First-principles data

GGA-PBE run on W2Ni3Si (P63/mmc) finished: calculated electronic band gap = 0.00 eV
DFT-LDA run on zirconium monosulfide (P6_3/mmc), (10-10) surface plane, 8.7-Å-thick slab finished: calculated electronic band gap = 0.00 eV [expt.: bulk ZrS (NaCl type, Fm-3m): band gap = 0 eV (a metal, no gap)]
GGA-PBE run on copper(II) selenide (P4/nmm), nanosheet, 2-layer-thick film finished: calculated electronic band gap = 0.00 eV
DFT-LDA run on monoclinic ZrO2 (P21/c), (010) surface, 5.2 Å film finished: calculated electronic band gap = 2.29 eV [expt.: bulk ZrO2 (P21/c): band gap = 5.5 eV]